{"formula": "InSnCl3", "sg": "R-3", "xc": "vdW-DF-cx", "density ρ [g/cm^3]": 3.74, "energy above the convex hull of competing phases [meV/atom]": 37}
{"formula": "fluorite-type CoSi2", "sg": "Fm-3m, No. 225", "case": "(111) surface, no spin", "xc": "r²SCAN+rVV10", "surface formation energy [J/m²]": 1.91}
{"formula": "rhombohedral Na2Pb3Br8 (sodium lead bromide)", "sg": "R-3m, No. 166", "xc": "r²SCAN+rVV10", "formation energy per atom [eV/atom]": -1.23}
{"formula": "tetragonal ZnBeO2 (zinc beryllium oxide)", "sg": "I-42d, No. 122", "xc": "DD-r²SCANH with spin-orbit coupling", "Eg^dir − Eg (DD-r2SCANH) [eV]": 0.00}
{"formula": "rhombohedral GeSb2Te4", "sg": "R3m, No. 160", "case": "neutral Te monovacancy", "xc": "r²SCAN+rVV10", "vacancy-induced Δμ_tot [Bohr magnetons]": 0.00}
{"formula": "trigonal Mn2NbS6 (manganese niobium sulfide)", "sg": "P-31m, No. 162", "xc": "r²SCAN+rVV10", "interlayer sliding barrier [meV Å⁻²]": 1.47, "interlayer sliding barrier (at the harder gap if there are two) [meV Å⁻²]": 1.47}
{"formula": "cubic Nb3Mo intermetallic", "sg": "Fm-3m, No. 225", "xc": "r2SCAN", "mean atomic volume [Å^3/atom]": 17.3}
{"formula": "orthorhombic Cu2ZnSiTe2S2", "sg": "Fmm2, No. 42", "xc": "r²SCAN+rVV10", "mean atomic volume [Å^3/atom]": 21.8}
{"formula": "orthorhombic Ba2Y2O5 (barium yttrium oxide)", "sg": "Pbam, No. 55", "xc": "HSE06", "computed Eg (direct) [eV]": 4.45, "computed energy gap including spin-orbit interaction [eV]": 4.32}
{"formula": "(NH4)2Mg3(SO4)3(OH)2·2H2O", "sg": "Cmc21", "xc": "r²SCAN+rVV10", "formation energy per atom [eV/atom]": -1.49}
{"formula": "monoclinic Sc4N (scandium nitride)", "sg": "C2/c, No. 15", "xc": "r²SCAN+rVV10", "bulk elastic modulus [GPa]": 78}
{"formula": "monoclinic Bi3TeS6", "sg": "P21/m, No. 11", "xc": "LDA", "density ρ [g/cm^3]": 6.27, "energy above the convex hull of competing phases [meV/atom]": 73, "total density of states (TDOS) at EF [per eV per atom]": 0.06}
{"formula": "cubic AlTi3N4 (aluminum titanium nitride)", "sg": "Pm-3m, No. 221", "case": "(100) surface", "xc": "RPBE", "H adsorption energy (RPBE) [eV]": -0.601}
{"formula": "rhombohedral BiSb3Te3", "sg": "R-3m, No. 166", "xc": "r²SCAN+rVV10", "computed energy band gap [eV]": 0.00}
{"formula": "antiperovskite Ni3CdN", "xc": "r2SCAN", "elongation of the equilibrium crystal shape": 1, "Wulff shape flatness": 1, "fraction of the Wulff shape covered by the predominant {hkl} family [%]": 40, "mean surface energy of the equilibrium morphology [J/m²]": 1.588, "formation energy of a 5-nanometer particle [eV/atom]": 0.040, "Wulff crystal sphericity": 0.94}
{"formula": "Rb4MgF6", "sg": "R-3c", "case": "(11-20) surface", "xc": "r²SCAN+rVV10", "ionization potential [eV]": 6.17}
{"formula": "tetragonal AgCuCdSiTe4", "sg": "I-4, No. 82", "xc": "r²SCAN+rVV10", "magnetization M [μB per atom]": 0.00}
{"formula": "L12 TaIr3", "sg": "Pm-3m, No. 221", "xc": "r2SCAN", "formation energy per atom [eV/atom]": -0.75}
{"formula": "3R-Nb2CS2", "case": "(0001) surface", "xc": "r²SCAN+D4", "vacuum work function [eV]": 5.76}
{"formula": "rhombohedral K3CuS2 (potassium copper sulfide)", "sg": "R-3c, No. 167", "xc": "a calculation of effective masses (r²SCAN on HSE06's structure, without spin-orbit coupling)", "energy of the lowest opposite-spin conduction state above the conduction band minimum [eV]": 0.00, "energy separation to the next conduction band at the CBM [eV]": 1.03, "minimum VB1–VB2 splitting over states near the VBM [eV]": 0.00, "mh* along the lightest direction [m0]": 5.99, "largest principal effective mass of holes [m0]": 34.83, "splitting between the spin-up and spin-down valence band maxima [eV]": 0.00}
{"formula": "hexagonal TmMn6Ge6 (thulium manganese germanide)", "sg": "P6/mmm, No. 191", "xc": "r2SCAN", "density ρ [g/cm^3]": 8.26, "energy above the convex hull of competing phases [meV/atom]": 13, "total density of states (TDOS) at EF [per eV per atom]": 0.24}
{"formula": "cubic ordered Ta0.5Nb0.5", "sg": "Pm-3m, No. 221", "xc": "r2SCAN", "magnetization M [μB per atom]": 0.00}
{"formula": "tetragonal ordered Mg0.25Hg0.25Cd0.5Se", "sg": "I-42m, No. 121", "case": "(102) surface", "xc": "r²SCAN+rVV10", "ionization potential [eV]": 6.00}
{"formula": "orthorhombic Y2Zn3 intermetallic", "sg": "Cmcm, No. 63", "case": "(131) surface", "xc": "r2SCAN", "vacuum work function [eV]": 3.53}
{"formula": "RuGa2", "sg": "Fddd", "xc": "HSE06", "computed energy band gap [eV]": 0.59, "lab value": "band gap 0.42 eV"}
{"formula": "δ′-Ti2N", "case": "(112) surface, slab: large", "xc": "RPBE", "H adsorption energy (RPBE) [eV]": -1.054}
{"formula": "cubic Ca3Ir4Si4 (calcium iridium silicide)", "sg": "I-43m, No. 217", "xc": "r2SCAN", "shear modulus [GPa]": 60, "E [GPa]": 157}
{"formula": "orthorhombic Ti3NbN2 (titanium niobium nitride)", "sg": "Cmcm, No. 63", "case": "neutral N monovacancy", "xc": "r2SCAN", "vacancy-induced Δμ_tot [Bohr magnetons]": 0.00}
{"formula": "rock-salt HfN", "case": "isolated Cd impurity", "xc": "r2SCAN", "solution energy of Cd on the Hf site [eV]": 3.21, "solution energy of Cd on the Hf site at saturation [eV]": 3.21, "volume change per Cd atom substituting for Hf [Å3]": 3.3}
{"formula": "hexagonal Na3Mg2In3 intermetallic", "sg": "P-62m, No. 189", "xc": "r²SCAN+rVV10", "bulk elastic modulus [GPa]": 30}
{"formula": "Na2CdSn", "sg": "P63/mmc", "xc": "optB86b-vdW", "mean atomic volume [Å^3/atom]": 27.3, "lab value": "volume 27.25 Å³/atom (diffraction)"}
{"formula": "triclinic LiBeBO3", "sg": "P-1, No. 2", "xc": "HSE06", "computed Eg (direct) [eV]": 8.37}